Calculated properties

| formula | space group | case | functional | remark | result | experiment |
|---|---|---|---|---|---|---|
| FePt | Imm2, no. 44 | - | MACE-MPA-0 (machine-learned potential) | - | V/N 14.1 A^3/atom | FePt (P4/mmm): volume 13.80 Å³/atom (diffraction) |
| MoP | P-6m2 | +1.2% biaxial strain in the (0001) plane | rSCAN | - | V/N 14.7 A^3/atom | unstrained MoP (P-6m2): volume 14.35 Å³/atom (diffraction) |
| ordered Cd0.5Zn0.5Se | P3m1, no. 156 | - | DFT (LDA) | - | Voigt–Reuss–Hill shear modulus 21.56 GPa; Young's modulus E in the Hill approximation 57.94 GPa; stiffness matrix element C11 88.78 GPa; stiffness matrix element C12 48.15 GPa; stiffness matrix element C13 41.90 GPa | - |
| 1T-VCl2 | P-3m1 | - | PBE+D3(BJ) | not the ground state | Voigt–Reuss–Hill shear modulus 15.45 GPa; Young's modulus E in the Hill approximation 39.07 GPa; stiffness matrix element C11 82.64 GPa; stiffness matrix element C12 22.66 GPa; stiffness matrix element C13 12.43 GPa; stiffness matrix element C33 27.48 GPa | - |
| NiClI | R3m, no. 160 | - | DFT-r2SCAN | - | computed band-gap energy 0.85 eV | - |
| Ti2HfCN2 | Imm2, no. 44 | - | DFT-PBEsol | - | unit-cell edge length a 3.080 Å; b lattice parameter 4.332 Å; lattice parameter c 9.252 Å; crystal density 8.453 g cm⁻³; mean distance to the closest neighbouring atom 2.135 Å; smallest first-neighbour distance of titanium 2.111 Å | - |
| Sr2HfSnO6 | P4/mmm, no. 123 | - | DFT-r2SCAN | - | computed lowest direct band-gap energy E_dir 3.917 eV | - |
| La2RuAlO6 | I4/m, no. 87 | uniaxial strain ∥ [001]: +2.4% | DFT-PBE | - | magnetization M 0.10 μ_B/atom | - |
| SnBiAuTe4 | - | two-dimensional crystal | vdW-DF | - | average DOS within approximately ±0.2 eV of the Fermi level 0.710 states/eV per atom | - |
| ordered Cd0.5Zn0.5O | P3m1, no. 156 | +0.5% biaxial strain parallel to (0001) | DFT-r2SCAN | - | computed band-gap energy 0.37 eV | - |
| clinopyroxene CaFeSi2O6 | - | uniaxial strain ∥ [001]: -2.25% | r2SCAN+rVV10 | - | magnetization M 0.40 μ_B/atom | - |
| CoBi2GeO6 | R3 | -1.5% biaxial strain in the (0001) plane | LDA+U | - | average DOS within approximately ±0.2 eV of the Fermi level 0.616 states/eV per atom; spin polarization near the Fermi level -100 %; maximum site-projected spin moment 2.576 μB | - |